{"compound": "GeP", "system": "two-dimensional crystal, parallel-stacked bilayer, P on top of Ge", "method": "rVV10", "theoretical bandgap energy [eV]": 0.32}
{"compound": "AgCu6In", "space_group": "P-6m2", "method": "DFT-PBEsol", "theoretical bandgap energy [eV]": 0.00}
{"compound": "HfNb₂N", "space_group": "P4/nmm, No. 129", "method": "DFT-HSE06", "theoretical bandgap energy [eV]": 0.00}
{"compound": "Sc3Pt2", "space_group": "P-3m1", "method": "DFT-r2SCAN", "theoretical bandgap energy [eV]": 0.00}
{"compound": "YTiGe", "space_group": "P4/nmm, No. 129", "method": "DFT-r2SCAN", "theoretical bandgap energy [eV]": 0.00}
{"compound": "WNi2", "space_group": "Cmcm", "method": "MS-PBEl", "theoretical bandgap energy [eV]": 0.00}
{"compound": "SnSe₂", "space_group": "I4̄2d, No. 122", "method": "DFT-HSE06", "theoretical bandgap energy [eV]": 2.20, "measured": "SnSe2 (P-3m1): band gap 1.21 eV (300 K, piezoreflectance)"}
{"compound": "Ag₂ScInS₄", "space_group": "I4̄, No. 82", "system": "(1+1) SL", "method": "PBE0", "theoretical bandgap energy [eV]": 3.33}
{"compound": "Hf₃Pt₂Ni", "space_group": "P2₁/m, No. 11", "method": "DFT (LDA)", "theoretical bandgap energy [eV]": 0.00}
{"compound": "Ta2Ti2WRu3", "space_group": "P4/mmm", "system": "4 + 4 superlattice", "method": "DFT-HSE06", "theoretical bandgap energy [eV]": 0.00}
{"compound": "CoSi", "space_group": "Pmmn, No. 59", "method": "DFT-HSE06", "theoretical bandgap energy [eV]": 0.00}
{"compound": "BaAg₂ZnSi", "space_group": "Imm2, No. 44", "method": "DFT-HSE06", "theoretical bandgap energy [eV]": 0.00}
{"compound": "LiBC", "space_group": "P6₃/mmc, No. 194", "method": "DFT-PBEsol", "theoretical bandgap energy [eV]": 0.77}
{"compound": "cubic perovskite SrSiO₃", "method": "DFT-HSE06", "theoretical bandgap energy [eV]": 4.64}
{"compound": "ZnIn₂GeP₄", "space_group": "I4̄2m, No. 121", "method": "DFT-PBEsol", "theoretical bandgap energy [eV]": 0.81}
{"compound": "TaNbGaC", "space_group": "Pm, No. 6", "system": "(1+1) SL", "method": "vdW-DF3-opt1", "theoretical bandgap energy [eV]": 0.00}
{"compound": "LuNi₂Sb", "space_group": "P6₃/mmc, No. 194", "method": "DFT-r2SCAN", "theoretical bandgap energy [eV]": 0.00}
{"compound": "ZnPd₃", "space_group": "P6₃/mmc, No. 194", "method": "PBEsol+DMFT", "theoretical bandgap energy [eV]": 0.00}
{"compound": "ordered SrYO₂I₀.₅Br₀.₅", "space_group": "P4mm, No. 99", "system": "(1+1) SL", "method": "DD-r2SCANH", "theoretical bandgap energy [eV]": 4.87}
{"compound": "AlGaTeSSe", "space_group": "Pc, No. 7", "system": "(2+2) SL", "method": "DFT-HSE06", "theoretical bandgap energy [eV]": 2.78}
{"compound": "CdSiP₂", "space_group": "I4̄2d, No. 122", "method": "CAM-B3LYP", "theoretical bandgap energy [eV]": 4.69, "measured": "band gap 2.2 eV (chalcopyrite, 298 K)"}
{"compound": "Ir₂PtNi", "space_group": "I4̄m2, No. 119", "method": "r2SCAN+rVV10", "theoretical bandgap energy [eV]": 0.00}
{"compound": "ordered MgAgAs₀.₅P₀.₅", "space_group": "P4/nmm, No. 129", "system": "(4+4) SL", "method": "AM05", "theoretical bandgap energy [eV]": 0.00}
{"compound": "SrCeN₂", "space_group": "R3̄m, No. 166", "method": "DFT-r2SCAN", "theoretical bandgap energy [eV]": 1.39}